How well do first-principles methods describe natisite-type Li2VSiO5?

Bulk modulus: calculated: DFT (r2SCAN) 114 GPa; r2SCAN+U 114 GPa | experiment: 99 GPa (single crystal, 295 K, high-pressure single-crystal XRD to 8.5 GPa)
Volume: calculated: hybrid DFT (HSE06) 9.95 Å³/atom; DFT (PBE) 10.27 Å³/atom; r2SCAN+U 9.95 Å³/atom; r2SCANh 9.86 Å³/atom; PBE+U 10.36 Å³/atom; DFT (r2SCAN) 9.94 Å³/atom; DFT (PBEsol) 9.92 Å³/atom | experiment: 9.98 Å³/atom (293 K, diffraction)
Curie-Weiss temperature: calculated: r2SCAN+U -2.4 K | experiment: -8.2 K (give or take 1, from the magnetic susceptibility)